According to PBE, Ga₇As₃PSb₃ [P1] has a lattice constant a of 7.228 Å, a lattice constant b of 7.234 Å, a lattice constant c of 7.238 Å, a density of 5.108 g/cm³ and a mean distance to the nearest neighbour of 2.500 Å.
According to PBE+D3(BJ), Hf₂ZrSe₅Te [Cm] (-1.5% biaxial strain in the (100) plane) has a lattice constant a of 14.13 Å, a lattice constant b of 3.688 Å, a lattice constant c of 8.851 Å, a density of 7.251 g/cm³, a mean distance to the nearest neighbour of 2.672 Å and a shortest distance from Se to its first shell of neighbours of 2.628 Å.
According to PBEsol, MgMnTe₂ [Cm] (+0.75% uniaxial strain along [001]) has a lattice constant a of 7.645 Å, a lattice constant b of 4.483 Å, a lattice constant c of 7.342 Å, a density of 4.414 g/cm³, a mean distance to the nearest neighbour of 2.701 Å and a shortest distance from Te to its first shell of neighbours of 2.678 Å.
At the LDA level, Sr₃CdIrO₆ [R3̄c] (+0.8% biaxial strain in the (0001) plane) shows a lattice constant a of 9.485 Å, a lattice constant c of 11.52 Å, a density of 7.368 g/cm³, a mean distance to the nearest neighbour of 2.164 Å, a shortest distance from O to its first shell of neighbours of 2.005 Å and a longest distance from O to its first shell of neighbours of 2.005 Å. Measurements on unstrained Sr3CdIrO6 (R-3c) find a = 9.657 Å (powder).